Simulation summary

According to MGGAC, NbAs (niobium arsenide) (space group No. 62) (in the unit cell of MoAs) has an optical reflectance for 589 nm light of 47.12 %, a refractive index at 589 nm of 3.479, a k (589 nm) of 2.501, a refractive index at 193 nm of 2.221 and a k (193 nm) of 2.395.
At the PET-OMat-S (machine-learned potential) level, CoNiGe2Si2 (space group No. 160) ((0001)-plane biaxial strain: +1%) shows a ΔE vs. the undeformed cell of 1.306 meV atom⁻¹ and a mean in-plane stress σ_∥ (positive = tensile) of 1.565 GPa.
According to r2SCAN, MgCoFe2B (space group P4/mmm) has a mass per unit volume of 5.707 g/cm³, an average nearest-neighbor distance of 2.113 Å, a cell length a of 3.932 Å, a lattice parameter c of 3.872 Å and an average distance from the Fe site to its 2 nearest neighbors of 1.966 Å.
At the Stillinger-Weber (force field) level, Hg2Zn3Te5 (space group I-4m2) (+3% biaxial strain in the (001) plane) shows a ΔE vs. the undeformed cell of 10.89 meV atom⁻¹ and a mean in-plane stress σ_∥ (positive = tensile) of 1.887 GPa.
According to r2SCAN, Ba6Bi3N2 (space group No. 139) has a bulk modulus B of 30 GPa.
At the LDA level, MnPd2Sn (space group No. 225) shows an average volume per atom of 15 Å³ per atom. Measurements on it find a volume of 16.25 Å³/atom (diffraction).
According to LDA, C3H12AlN (space group No. 160) ((11-20)-plane biaxial strain: +3.6%) has a ΔE vs. the undeformed cell of 0.137 meV atom⁻¹ and a mean in-plane stress σ_∥ (positive = tensile) of 0.174 GPa.
At the PBEsol level, LaY2Co4Ga2 (space group No. 12) (+0.75% uniaxial deformation along [001]) shows a total magnetic moment per atom of 0.1 μB/atom.